Simulation summary

* ScAgGa [Amm2]: r2SCAN meta-GGA unit-cell parameter a 3.195 Å, lattice constant b 4.468 Å, lattice parameter c 7.733 Å, crystallographic density D<sub>x</sub> 6.696 g/cm3, nearest-neighbor distance averaged over all atoms 2.728 Å, average nearest-neighbor distance around Ga (CN = 3) 2.579 Å
* ordered Hf<sub>0.25</sub>Zr<sub>0.5</sub>Ti<sub>0.25</sub>N [Pmm2, orthorhombic]: r2SCAN meta-GGA unit-cell parameter a 3.120 Å, lattice constant b 5.392 Å, lattice parameter c 5.394 Å, crystallographic density D<sub>x</sub> 8.507 g/cm3, nearest-neighbor distance averaged over all atoms 2.229 Å
* Sr<sub>2</sub>CuO<sub>3</sub> (strontium copper oxide) [Immm, orthorhombic]: r2SCAN meta-GGA unit-cell parameter a 3.510 Å, lattice constant b 3.927 Å, lattice parameter c 12.60 Å, crystallographic density D<sub>x</sub> 5.486 g/cm3, nearest-neighbor distance averaged over all atoms 2.134 Å [experiment: a = 12.72, b = 3.904, c = 3.496 Å (orthorhombic chain cuprate, powder X-ray diffraction, on the paper's own axes)]
* Cd5S3Te2 [I-4m2], -1.5% uniaxial strain along [001]: HSE06 hybrid DFT unit-cell parameter a 4.399 Å, lattice parameter c 29.98 Å, crystallographic density D<sub>x</sub> 5.229 g/cm3, nearest-neighbor distance averaged over all atoms 2.643 Å, shortest center-to-vertex distance in the S coordination polyhedron 2.571 Å, longest S bond length in the first coordination shell 2.584 Å
* ordered Al<sub>0.5</sub>Ga<sub>0.5</sub>N [R3m, rhombohedral], +0.8% (0001) biaxial strain: r2SCAN meta-GGA unit-cell parameter a 3.160 Å, lattice parameter c 30.64 Å, crystallographic density D<sub>x</sub> 4.689 g/cm3, nearest-neighbor distance averaged over all atoms 1.913 Å, shortest center-to-vertex distance in the N coordination polyhedron 1.885 Å, longest N bond length in the first coordination shell 1.961 Å
* InGa<sub>5</sub>Se<sub>5</sub>S [Cm, monoclinic], 3 GPa: r2SCAN+D3(BJ) unit-cell parameter a 15.51 Å, lattice constant b 3.714 Å, lattice parameter c 11.52 Å, crystallographic density D<sub>x</sub> 5.369 g/cm3, nearest-neighbor distance averaged over all atoms 2.406 Å, shortest center-to-vertex distance in the Se coordination polyhedron 2.423 Å
* Mg-Ag-Pd-Sn compound Mg<sub>2</sub>AgPd<sub>2</sub>Sn [C2/m, monoclinic]: DFT (PBEsol) unit-cell parameter a 7.874 Å, lattice constant b 4.554 Å, lattice parameter c 5.625 Å, crystallographic density D<sub>x</sub> 8.036 g/cm3, nearest-neighbor distance averaged over all atoms 2.783 Å, average nearest-neighbor distance around Pd (CN = 8) 2.792 Å
* Co-Pd-Ni compound CoPdNi<sub>4</sub> [P3m1, trigonal]: r2SCAN meta-GGA unit-cell parameter a 2.540 Å, lattice parameter c 12.29 Å, crystallographic density D<sub>x</sub> 9.674 g/cm3, nearest-neighbor distance averaged over all atoms 2.461 Å, shortest center-to-vertex distance in the Pd coordination polyhedron 2.540 Å, longest Pd bond length in the first coordination shell 2.655 Å
* Ti-Rh compound TiRh<sub>3</sub> [Pm-3m, cubic], -3% uniaxial deformation along [111]: r2SCAN meta-GGA unit-cell parameter a 3.801 Å, crystallographic density D<sub>x</sub> 10.79 g/cm3, nearest-neighbor distance averaged over all atoms 2.654 Å, shortest center-to-vertex distance in the Ti coordination polyhedron 2.654 Å, longest Ti bond length in the first coordination shell 2.720 Å, average lateral strain 0.704 % [experiment: unstrained TiRh3 (AuCu3 type, Pm-3m): a = 3.821 Å; unstrained TiRh3 (Pm-3m): density = 10.51 g/cm³]
* Ni-Pt-Ag-Bi compound Ni<sub>2</sub>PtAg<sub>3</sub>Bi<sub>6</sub> [R-3, rhombohedral], +1% (0001) biaxial strain: r2SCAN meta-GGA unit-cell parameter a 7.617 Å, lattice parameter c 16.82 Å, crystallographic density D<sub>x</sub> 11.14 g/cm3, nearest-neighbor distance averaged over all atoms 2.768 Å, shortest center-to-vertex distance in the Pt coordination polyhedron 2.829 Å, longest Pt bond length in the first coordination shell 2.860 Å
* Ga2SeS [R3m], +1% biaxial strain in the (0001) plane: r2SCAN+D3(BJ) unit-cell parameter a 3.702 Å, lattice parameter c 23.47 Å, crystallographic density D<sub>x</sub> 4.479 g/cm3, nearest-neighbor distance averaged over all atoms 2.401 Å, shortest center-to-vertex distance in the Se coordination polyhedron 2.440 Å, longest Se bond length in the first coordination shell 2.440 Å
* Ti6Cd2Cu [Fmmm], +1.5% uniaxial strain along [010]: r2SCAN meta-GGA unit-cell parameter a 3.940 Å, lattice constant b 12.13 Å, lattice parameter c 12.95 Å, crystallographic density D<sub>x</sub> 6.180 g/cm3, nearest-neighbor distance averaged over all atoms 2.774 Å, shortest center-to-vertex distance in the Cu coordination polyhedron 2.755 Å
* La<sub>2</sub>TiNbGe<sub>2</sub> (lanthanum titanium niobium germanide) [P-4m2, tetragonal], +2% (001) biaxial strain: r2SCAN meta-GGA unit-cell parameter a 4.187 Å, lattice parameter c 8.229 Å, crystallographic density D<sub>x</sub> 6.491 g/cm3, nearest-neighbor distance averaged over all atoms 2.884 Å, shortest center-to-vertex distance in the Nb coordination polyhedron 2.761 Å, longest Nb bond length in the first coordination shell 2.961 Å
* SnO (tin oxide) [Pca2<sub>1</sub>, orthorhombic]: r2SCAN+rVV10 unit-cell parameter a 5.342 Å, lattice constant b 5.618 Å, lattice parameter c 5.068 Å, crystallographic density D<sub>x</sub> 5.882 g/cm3, nearest-neighbor distance averaged over all atoms 2.102 Å, shortest center-to-vertex distance in the Sn coordination polyhedron 2.102 Å [experiment: SnO (tetragonal, PbO (red) type, P4/nmm): density = 6.4 g/cm³ (X-ray)]
* NbMoSeTe3 [P3m1], -1.5% biaxial strain in the (0001) plane: r2SCAN+rVV10 unit-cell parameter a 3.509 Å, lattice parameter c 13.95 Å, crystallographic density D<sub>x</sub> 7.265 g/cm3, nearest-neighbor distance averaged over all atoms 2.686 Å, shortest center-to-vertex distance in the Nb coordination polyhedron 2.587 Å, longest Nb bond length in the first coordination shell 2.799 Å
* Nb<sub>4</sub>N<sub>5</sub> (niobium nitride) [I4/m, tetragonal]: r2SCAN meta-GGA unit-cell parameter a 6.883 Å, lattice parameter c 4.278 Å, crystallographic density D<sub>x</sub> 7.238 g/cm3, nearest-neighbor distance averaged over all atoms 2.110 Å, shortest center-to-vertex distance in the N coordination polyhedron 2.080 Å, longest N bond length in the first coordination shell 2.213 Å [experiment: a = 6.873, c = 4.298 Å (diffraction)]
* YFe2Ga2C [P4/mmm], -3% biaxial strain in the (001) plane: r2SCAN meta-GGA unit-cell parameter a 3.714 Å, lattice parameter c 5.630 Å, crystallographic density D<sub>x</sub> 7.530 g/cm3, nearest-neighbor distance averaged over all atoms 2.200 Å, shortest center-to-vertex distance in the C coordination polyhedron 1.857 Å, longest C bond length in the first coordination shell 1.857 Å
* ordered MgS<sub>0.25</sub>Se<sub>0.75</sub> [Pm-3m, cubic]: r2SCAN meta-GGA unit-cell parameter a 5.400 Å, crystallographic density D<sub>x</sub> 3.861 g/cm3, nearest-neighbor distance averaged over all atoms 2.700 Å, shortest center-to-vertex distance in the S coordination polyhedron 2.700 Å, longest S bond length in the first coordination shell 2.700 Å
* AlB2-type ScZn<sub>2</sub>, -1% (0001) biaxial strain: r2SCAN meta-GGA unit-cell parameter a 4.264 Å, lattice parameter c 3.217 Å, crystallographic density D<sub>x</sub> 5.759 g/cm3, nearest-neighbor distance averaged over all atoms 2.622 Å, shortest center-to-vertex distance in the Zn coordination polyhedron 2.462 Å, longest Zn bond length in the first coordination shell 2.462 Å
* ordered PtCd<sub>0.5</sub>Zn<sub>0.5</sub> [P4/mmm, tetragonal]: r2SCAN meta-GGA unit-cell parameter a 2.923 Å, lattice parameter c 7.275 Å, crystallographic density D<sub>x</sub> 15.17 g/cm3, nearest-neighbor distance averaged over all atoms 2.696 Å [experiment: a = 2.9, c = 7.24 Å (Guinier powder diffraction)]
* InTe [R-3m], -2.4% biaxial strain in the (0001) plane: r2SCAN+D3(BJ) unit-cell parameter a 4.221 Å, lattice parameter c 27.16 Å, crystallographic density D<sub>x</sub> 5.763 g/cm3, nearest-neighbor distance averaged over all atoms 2.799 Å, shortest center-to-vertex distance in the Te coordination polyhedron 2.826 Å, longest Te bond length in the first coordination shell 2.826 Å [experiment: unstrained InTe (tetragonal, I4/mcm): density = 6.29 g/cm³]
* V-Ni compound V<sub>5</sub>Ni [Cmmm, orthorhombic], 4.5 GPa: r2SCAN meta-GGA unit-cell parameter a 2.977 Å, lattice constant b 12.08 Å, lattice parameter c 4.151 Å, crystallographic density D<sub>x</sub> 6.973 g/cm3, nearest-neighbor distance averaged over all atoms 2.489 Å, shortest center-to-vertex distance in the Ni coordination polyhedron 2.488 Å
* BaSr<sub>2</sub>Sb<sub>2</sub> (barium strontium antimonide) [P-3m1, trigonal]: DFT (PBEsol) unit-cell parameter a 5.634 Å, lattice parameter c 7.086 Å, crystallographic density D<sub>x</sub> 4.741 g/cm3, nearest-neighbor distance averaged over all atoms 3.372 Å
* Al<sub>2</sub>O<sub>3</sub> (aluminum oxide) [Cmc2<sub>1</sub>, orthorhombic], +3% (001) biaxial strain: r2SCAN meta-GGA unit-cell parameter a 9.967 Å, lattice constant b 5.675 Å, lattice parameter c 4.834 Å, crystallographic density D<sub>x</sub> 2.477 g/cm3, nearest-neighbor distance averaged over all atoms 1.739 Å, shortest center-to-vertex distance in the O coordination polyhedron 1.701 Å [experiment: unstrained Al2O3 (R-3c): density = 3.98 g/cm³ (ceramic, sintered)]